First-principles data

formula  symmetry  theory  result  experimental value
gadolinium bismuth vanadium oxide (GdBiV$_2$O$_8$)  I$\bar{4}$m2, No. 119  HSE06  calculated least direct gap 4.47 eV; calculated band gap with spin-orbit coupling 4.08 eV  GdBiV2O8 (alloy, I41/amd): band gap 2.6 eV (diffuse reflectance)
CuZnP$_4$O$_{12}$  C2/c, No. 15  HSE06  calculated least direct gap 4.37 eV  -
Fr2MoOCl5  I4mm  HSE06  calculated least direct gap 2.99 eV  -
CsNbOBr$_4$  C2, No. 5  HSE06  calculated least direct gap 2.88 eV; calculated band gap with spin-orbit coupling 2.73 eV; calculated least direct gap with spin-orbit coupling 2.75 eV  -
copper cobalt oxide (CuCo$_5$O$_8$)  R$\bar{3}$m, No. 166  r²SCAN+U  calculated least direct gap 1.02 eV  -
titanium palladium gallium antimonide (Ti$_2$Pd$_2$GaSb)  I$\bar{4}$2d, No. 122  r2SCAN  calculated least direct gap 0.63 eV; calculated band gap with spin-orbit coupling 0.60 eV  -
La$_2$CSe  R$\bar{3}$m, No. 166  HSE06  calculated least direct gap 0.37 eV; calculated band gap with spin-orbit coupling 0.28 eV; calculated least direct gap with spin-orbit coupling 0.28 eV  -
KLaFeAmO$_6$  F$\bar{4}$3m, No. 216  HSE06  calculated least direct gap 2.42 eV  -